LaHg2 (#191); rev-vdW-DF2; mean atomic volume: 26 Å³ per atom; vs observed: volume 25.83 Å³/atom (diffraction)
magnesium telluride (#216); r2SCAN (remark: without LO-TO splitting); highest phonon wavenumber at q = 0 (without LO–TO splitting): 238 1/cm; vs observed: MgTe (phase not stated): zone-centre TO phonon 235 cm⁻¹ (300 K, Raman spectroscopy)
RbCaAg2Te4 (#107); r2SCAN; magnetic moment: 0.0 Bohr magnetons per atom
Fe2V4O13 (P21/c); r2SCAN+U; ΔH_f: -2.2 eV per atom
BiMg2InN4 (#31); HSE06; ΔH_f: 0.0 eV per atom
zircon scandium vanadate; r2SCANh; mean atomic volume: 12 Å³ per atom; vs observed: volume 11.72 Å³/atom (diffraction)
NaZn4Sb3 (#194), (11-20) face; r2SCAN+rVV10; surface energy per unit area: 0.5 J/m²
PbAu2F8 (#2), (01-1) face; r2SCAN+rVV10; surface energy per unit area: 0.2 J/m²
La4Sb2O9 (P1); r2SCANh; static dielectric constant: 11
half-Heusler NdPdBi; Boltzmann equation in r2SCAN; wave-like tunneling fraction of the lattice thermal conductivity at room temperature calculated with r2SCAN: 0.75 %; max-to-min anisotropy ratio of the phonon thermal conductivity at room temperature from r²SCAN BTE calculations: 1.00; minimum principal component of κ_ph(300 K) from the BTE at the r²SCAN level: 4.74 W/(m·K); mean fractional phonon linewidth ⟨Γ/ω⟩ at room temperature from r²SCAN: 0.9 %; mean κ_lat at room temperature obtained by solving the phonon Boltzmann equation with r2SCAN force constants: 4.74 W/(m·K)
Cu2HgSiTe2S2 (#5); HSE06; ΔH_f: -0.4 eV per atom
TiVN (P4/nmm); r2SCAN; mean atomic volume: 11 Å³ per atom
NaMg4Ga (#51); r2SCAN, from the optical spectrum; free-carrier plasma frequency ω_p: 3.95 eV
LiGaTeS (#24); r2SCAN+rVV10; ρ: 4.08 g/cm³; E_hull (compound itself excluded from the hull): 33 meV/atom; atomisation energy per atom: 3.48 eV per atom
WSi2O6 (#15); r2SCAN+U; ρ: 5.02 g/cm³; E_hull (compound itself excluded from the hull): 84 meV/atom
Sr2SiS4 (#11); r2SCAN; ρ: 3.19 g/cm³; E_hull (compound itself excluded from the hull): -61 meV/atom; atomisation energy per atom: 4.69 eV per atom; vs observed: density 3.18 g/cm³ (monoclinic, direct density measurement)
ZrNbN2 (#123); r2SCAN; computed band gap E_g: 0.0 eV
Cu8Al (#139), (101) face; r2SCAN; surface energy per unit area: 1.8 J/m²
KLiZn3O4 (#8); HSE06; computed direct band gap: 3.35 eV
TcSi (P213); r2SCAN; ρ: 7.84 g/cm³; E_hull (compound itself excluded from the hull): -17 meV/atom; atomisation energy per atom: 5.99 eV per atom; N(E_F): 0.68 per eV per atom; vs observed: density 7.848 g/cm³ (X-ray)
NiMn2Te4 (#227); r2SCAN, from the optical spectrum; free-carrier plasma frequency ω_p: 3.08 eV
In4(P2S6)3 (#14), temperature: 900, bands: hse06, doping: 19; r2SCAN's bands fitted to HSE06's (with spin-orbit coupling); HSE06+SOC band gap of the bands used (negative for band overlap): 2.54 eV
InGeTe3 (P-31m), (0001) surface; r2SCAN; surface energy per unit area: 0.0 J/m²
zinc silicate-III; r2SCAN; BTE-calculated LTC along the a axis at room temperature using r2SCAN: 8.82 W/(m·K); κ_ph(300 K) parallel to b from the Peierls–Boltzmann equation at the r²SCAN level: 12.79 W/(m·K); κ_L along c at room temperature (r2SCAN-BTE): 12.70 W/(m·K); MFP below which phonons contribute 50% of κ_lat at room temperature (r²SCAN, BTE): 117.8 nm; average lattice thermal conductivity κ_L at room temperature without isotope scattering (Boltzmann transport equation, r2SCAN): 11.74 W/(m·K); four-phonon contribution to the total scattering rate of heat-carrying phonons at room temperature (BTE, r2SCAN): 8.8 %
Ca2ScNi7P3 (#119), (001) face, spin polarisation off; r2SCAN; surface energy per unit area: 1.1 J/m²
MgGa2SiN4 (I-42m); full matrix elements in PBEsol, on HSE06's bands; electron mobility calculated with full electron–phonon matrix elements: 680 cm² V⁻¹ s⁻¹
monoclinic europium orthosilicate; r2SCAN; mean atomic volume: 14 Å³ per atom; vs observed: Eu2SiO4 (Pnma): volume 14.10 Å³/atom (diffraction)
C54 titanium disilicide (#70); r2SCAN; rms group velocity of electrons at the Fermi energy: 6.53 10⁵ m/s; plasma frequency for light polarized along a: 5.41 eV; ω_p (E ∥ b): 5.46 eV; ω_p,c: 5.12 eV
Hf2Ni21B6 (#225); r2SCAN; mean atomic volume: 10 Å³ per atom
La2UTc2 (#127), (001) face; r2SCAN+rVV10; surface energy per unit area: 0.6 J/m²
chalcopyrite copper indium diselenide; r2SCAN; ρ: 5.68 g/cm³; E_hull (compound itself excluded from the hull): -35 meV/atom; atomisation energy per atom: 3.40 eV per atom; N(E_F): 0.00 per eV per atom; vs observed: density 5.77 g/cm³ (chalcopyrite), cohesive energy 3.239 eV per atom (heat of atomization)
KSnO2 (#14), (101) face; r2SCAN+rVV10 (remark: perhaps lowered by a distortion); surface energy per unit area: 0.4 J/m²